Calculated properties

LDA+SOC gives PtTiCu2 (Cmmm) a calculated VBM–CBM gap of 0.00 eV. r²SCAN gives tetragonal Li5Cu (P4/mmm) a calculated VBM–CBM gap of 0.00 eV. HSE06 predicts that tetragonal ordered PdGe0.4Si0.6 (P4/mmm) (using the Ru5Ge2Si3 cell parameters) has a calculated VBM–CBM gap of 0.00 eV. HSE06 predicts that rhombohedral ordered AlAs0.2Sb0.8 (R3m) (biaxially strained by -2.4% in the (0001) plane) has a calculated VBM–CBM gap of 1.19 eV. evGW@r2SCAN predicts that Sc3InN4 (Pm-3m) (at 1.5 GPa) has a calculated VBM–CBM gap of 1.23 eV. Experimentally, MgLi2SnSe4 (orthorhombic) has a band gap of 2.62 eV. r2SCAN50 gives tetragonal MgLi2SnSe4 (I-4) a calculated VBM–CBM gap of 5.40 eV. PBEsol predicts that Ti3NiPd2Ge3 (Amm2) (+4.5% uniaxial strain along [100], other dimensions held) has a calculated VBM–CBM gap of 0.00 eV. In the lab, unstrained WSnO4 (α, orthorhombic, Pnna) shows a band gap of 1.7 eV. DD-r2SCANH predicts that orthorhombic WSnO4 (+1.5% (001) biaxial strain, out-of-plane dimension fixed) has a calculated VBM–CBM gap of 2.96 eV. r²SCAN gives tetragonal Rb2AuH5 (I4mm) (biaxially strained by +2.4% in the (001) plane) a calculated VBM–CBM gap of 1.96 eV. r²SCAN gives hexagonal BaMgPH (P6_3mc) (biaxially strained by -1% in the (0001) plane) a calculated VBM–CBM gap of 1.46 eV. Experiment gives Si (Ia-3) a band gap of 0.03 eV (BC8, direct). MS1 predicts that BC8 Si has a calculated VBM–CBM gap of 0.00 eV. HSE06 predicts that Ba2Sc2O5 (P4/mmm) has a calculated VBM–CBM gap of 2.95 eV. r²SCAN predicts that rhombohedral Sc4SSe3Te2 (R3m) has a calculated VBM–CBM gap of 0.82 eV. vdW-DF2 predicts that monoclinic MgAlBF8 (Cm) has a calculated VBM–CBM gap of 6.94 eV. HSE06 gives hexagonal La3CuSnSe7 (P6_3) a calculated VBM–CBM gap of 2.27 eV. HSE06 gives Ag3NbS2TeSe (Cm) a calculated VBM–CBM gap of 2.09 eV. When unstrained GeBi4Te7 (P-3m1) is measured, the band gap is 0.21 eV (electrical resistivity). B3PW91 predicts that GeBi4Te7 (P-3m1) (+4.5% shear strain between [1-100] and [0001]) has a calculated VBM–CBM gap of 1.33 eV. HSE06 predicts that double perovskite Sr2AlTaO6 (Fm-3m) (10 GPa) has a calculated VBM–CBM gap of 5.28 eV. r2SCAN-L predicts that Cs3RbAu4 (Pm-3m) has a calculated VBM–CBM gap of 1.94 eV. HSE03 predicts that orthorhombic ordered Ge0.5Si0.5O2 (C222_1) has a calculated VBM–CBM gap of 6.17 eV. In experiments on unstrained CuSiO3 (dehydrated dioptase, R-3), the band gap is 3.52 eV (powder, 300 K, UV-VIS reflectance). HSE06+D3(BJ) predicts that CuSiO3 (Pmma) (+0.5% biaxial strain in the (001) plane) (remark: not the ground state) has a calculated VBM–CBM gap of 3.85 eV. LDA predicts that trigonal ordered MgS0.5Te0.5 (P3m1) has a calculated VBM–CBM gap of 1.48 eV. vdW-DF3-opt1 gives orthorhombic In3As2Sb (Imm2) a calculated VBM–CBM gap of 0.00 eV. DD-PBE0 gives monoclinic CdMg2Te3 (Cc) a calculated VBM–CBM gap of 2.84 eV. HSE06 predicts that cubic TiAg2In (F-43m) (using the ZrAg2In cell parameters) has a calculated VBM–CBM gap of 0.00 eV. GW (G0W0 from PBEsol) gives tetragonal Ba2ZrGeO6 (P4/mmm) a calculated VBM–CBM gap of 3.54 eV. DD-RSH-CAM gives tetragonal BeZn3Te4 (P-4m2) a calculated VBM–CBM gap of 2.97 eV. HSE06 gives rhombohedral ordered GeS0.5Te0.5 (R-3m) a calculated VBM–CBM gap of 0.40 eV. HSE06 gives orthorhombic TiMo5 (Cmmm) (using the VMo5 cell parameters) a calculated VBM–CBM gap of 0.00 eV. HISS predicts that monoclinic ordered VSe0.75S1.25 (Cm) has a calculated VBM–CBM gap of 0.00 eV. LDA gives tetragonal VMo3Cu4Al4 (I4mm) a calculated VBM–CBM gap of 0.00 eV. SCAN predicts that trigonal TaSi2C3 (P3m1) (+1% uniaxial deformation along [0001]) has a calculated VBM–CBM gap of 0.00 eV.